Within DFT (LDA), NbC (P63/mmc) (remark: doubtful: it includes the strain energy of another functional's geometry) is found to have an E_f of -0.45 eV per atom. Measurements on NbC (B1, Fm-3m) find a formation enthalpy of -33.7 kcal/mol (298 K).
Within DFT-PBE, Ti2LaKO6(100) surface (I-42m) (8.3-Å-thick slab) is found to have an electron affinity χ of 3.69 eV.
Bi4O4IBr3 (Pm) was studied in DFT-r2SCAN, where its E_f equals -1.17 eV per atom.
Within DFT-PBE, substitutional Sc on the Zr site in ZrHfO4 (P-4m2) (1/4 substitution) is found to have a substitutional energy of 2.55 eV.
A 2D slab of PtHfS4 (P2/m) (3-layer-thick film) was studied in PBE+D3(BJ) (remark: doubtful: the cells may differ in a second way, such as a distortion that only some of them made, so their differences needn't come from the stated change), where its ionization potential equals 6.02 eV.
Within revPBE, TaNbC2 (P3m1) is found to have a DOS within ~0.4 eV of E_F of 0.761 states/eV per atom.
Within DFT-r2SCAN, substitutional Bi on the Si site (site 3 of 3) in TaSiC2 (P3m1) (1/9 substitution) (remark: doubtful: it includes the strain energy of another functional's geometry) is found to have a substitutional energy of 3.86 eV.
Substitutional Ge on the Al site (site 2 of 4) in Al7P3As4 (C2) (1/14 substitution) was studied in vdW-DF2 (remark: doubtful: it includes the strain energy of another functional's geometry), where its substitutional energy equals 2.47 eV.
Al4GaSb5(010) surface (Imm2) (10.9-Å-thick slab) was studied in revTPSS, where its theoretical minimum direct energy gap equals 1.205 eV. In experiments on Al0.8Ga0.2Sb (alloy, F-43m), the band gap is 1.49 eV (300 K, cast ingot, p-type 8.6e17 to 2.8e18 cm-3, optical).
Within DFT-PBE, Pd2Ir2GeSi(11-20) surface (P3m1) (8.2-Å-thick slab) is found to have a mean NN distance of 2.445 Å, a film thickness t from the outermost nuclear positions of 6.738 Å and a shortest interatomic distance of 2.347 Å.
Within SCAN, a sheet of alpha-SnSe (Pnma) (3 layers) is found to have an electron affinity χ of 3.62 eV. In the lab, SnSe (orthorhombic (GeS-type, Pnma)) shows an electron affinity of 4.03 eV ((100) face, photoemission plus optical absorption).
Within BLYP, FeScO3 (R32) (remark: not the ground state) is found to have a largest atomic spin magnetic moment of 4.052 μ_B. As measured, FeScO3 (R3c) has an ordered moment of 3.71 μB (for Fe, roughly, at 5 K).
Within DFT-PBE, Sc on a lattice site in Ti (Fm-3m) (1/27 substitution) is found to have a substitutional energy of 0.37 eV.
Na4SeS (P4/mmm) was studied in DFT-r2SCAN (remark: doubtful: it includes the strain energy of another functional's geometry), where its mixing energy relative to Na2S and Na2Se in the Fm-3m structure equals 4.144 meV/atom.
A (110) film of Li2AgPb (about 9 Å thick, with Mg for the outermost Pb) was studied in DFT-PBEsol, where its mean NN distance equals 2.742 Å, its height difference Δz between the highest and lowest atoms equals 7.752 Å and its nearest-neighbor distance between a substituted site and the rest of the film equals 2.714 Å.
Within rev-vdW-DF2, a neutral Pd vacancy in PdSeS (Pca21) (24-atom cell) is found to have an average outward movement of the atoms coordinating the defect site of 0.050 Å and a maximum host-atom displacement of 0.216 Å.